Li4SrP2 [R-3m] / DFT-r2SCAN / crystal density: 2.36 g cm⁻³ / ΔE vs. competing phases: -13 meV/atom / cohesive energy: 3.09 eV per atom
Ti2N [Fd-3m] / DFT-r2SCAN / crystal density: 4.92 g cm⁻³ / ΔE vs. competing phases: 90 meV/atom / cohesive energy: 6.08 eV per atom / DOS(E_F): 0.76 per eV per atom; vs measured: Ti2N (P42/mnm): density 4.913 g/cm³ (X-ray density)
Ag3PS4 [Pmn21] / r2SCAN+rVV10 / crystal density: 4.80 g cm⁻³ / ΔE vs. competing phases: -16 meV/atom / cohesive energy: 3.42 eV per atom
Hg3BeTe4 [P-43m] / r2SCAN+rVV10 / highest principal lattice thermal conductivity (LTC) at 300 K from an r2SCAN phonon BTE calculation: 0.77 W/(m·K)
Rb2BaOsO6 [R-3] / DFT-r2SCAN / magnetic moment per atom: 0.00 μB per atom
Na6CdGe2 [C2/m] / DFT-r2SCAN / crystal density: 2.81 g cm⁻³ / ΔE vs. competing phases: -8 meV/atom / cohesive energy: 1.85 eV per atom / DOS(E_F): 0.03 per eV per atom
Zr3AlO [Pm-3m] / r2SCAN+rVV10 / crystal density: 6.06 g cm⁻³ / ΔE vs. competing phases: 157 meV/atom / cohesive energy: 6.18 eV per atom / DOS(E_F): 1.01 per eV per atom
Y3SnSe2 [P-3m1] / r2SCAN, for the best-conducting or the mean polarisation (remark: above a zero of ε1 at 1.49 eV that is too damped to count) / energy of the lowest-lying plasmon mode for the most conducting or the mean polarization: 15.30 eV
BiScS3 [R3c] / DFT-r2SCAN / r2SCAN-calculated ε_inf: 9.37
RuPtBe2 [Fm-3m] / r2SCAN+rVV10 / elastic shear modulus: 119 GPa / E: 306 GPa
ZnWN2 [P63/mmc] / DFT-r2SCAN / highest principal lattice thermal conductivity (LTC) at 300 K from an r2SCAN phonon BTE calculation: 22.37 W/(m·K) / r2SCAN lattice thermal conductivity for 50 nm grains normalized to the bulk value at 300 K: 66.8 %
Tm2Cr2C3 [C2/m] / DFT-r2SCAN (remark: 4f moments left out) / largest atomic magnetic moment: 0.74 Bohr magnetons / magnetic polarization J: 0.00 T / abs(P(E_F)): 0.00 % / FM stabilisation energy against the most favourable competing order: -6 meV per magnetic atom
La2RhAu [P21/m] / DFT-r2SCAN / elastic shear modulus: 18 GPa / E: 49 GPa
Mo3Al2C [P4132] / DFT-PBEsol / bulk elastic modulus: 235 GPa; vs measured: bulk modulus 208.3 GPa (293 K, synchrotron powder XRD in a diamond anvil cell)
BaAg2SiS4 [I222] / DFT-HSE06 / HSE06 Fermi surface complexity factor for electrons: 1 / minimum eigenvalue of the electron effective mass tensor at the HSE06 level: 0.22 mₑ / m_e* (HSE06, heaviest direction): 0.43 mₑ / smallest HSE06 direct gap between the first and second conduction bands near the band edge: 1.35 eV / assured n-type complexity factor calculated with the HSE06 hybrid functional: 1 / assured electron DOS mass m_de calculated with the HSE06 hybrid functional: 0.29 mₑ
TmMn6Si6 [P6/mmm] / r2SCAN+DMFT at 600 K with a fixed double counting / relative change in resistivity for a tenfold reduction in the assumed scattering rate: 16 % / κ_e(600 K) from paramagnetic DMFT: 12.8 W/(m·K)
(0 1 1)-oriented TlIn2GaTe4 surface [I222] / DFT-r2SCAN / E_vac − E_VBM: 4.52 eV
Mo3Os2C [P4132] / DFT-r2SCAN / volume: 13.4 Å^3/atom
(10-10)-oriented Sc2O2S surface [P63/mmc] / DFT-r2SCAN / γ_surf: 0.93 J/m2
InSbTe3 [P21/m], temperature: 300 / Boltzmann equation in r2SCAN+rVV10 (remark: without scattering by electrons) / mean κ_lat at T = 300 K obtained by solving the phonon Boltzmann equation with r2SCAN force constants: 1.20 W/(m·K) / lowest principal lattice thermal conductivity at 300 K from the phonon Boltzmann equation with r2SCAN force constants: 0.51 W/(m·K) / lattice thermal conductivity anisotropy κ_max/κ_min at 300 K (dispersion-corrected r2SCAN): 3.22
ilmenite-type MgSnO3 [R-3] / r2SCANh, of the electrons alone, at long wavelengths / n_max − n_min: 0.084 / optical refractive index: 1.852
NaPrO2 [I41/amd] / a thermal average over PBEsol's bands (fitted to HSE06's) / electron conductivity effective mass (HSE06): 0.420 mₑ
Cd2ZnTe3 [Cc] / Boltzmann equation in r2SCAN+rVV10 / Wigner coherence term as a fraction of the total lattice thermal conductivity at 300 K (r2SCAN, Boltzmann transport): 3.04 % / ratio of κ_L in the most conductive direction to that in the least conductive at 300 K (Boltzmann transport, r²SCAN): 1.14 / lowest principal lattice thermal conductivity at 300 K from the phonon Boltzmann equation with r2SCAN force constants: 3.78 W/(m·K) / mean ratio of phonon line width to phonon frequency at 300 K (DFT-BTE, r2SCAN): 1.87 % / direction-averaged lattice thermal conductivity κ_L at 300 K from dispersion-corrected r2SCAN: 3.97 W/(m·K)
orthorhombic MgGeN2 / DD-r2SCANH with spin-orbit coupling / calculated E_g: 4.95 eV; vs measured: MgGeN2 (Pna21): band gap 4.28 eV (film, optical transmittance)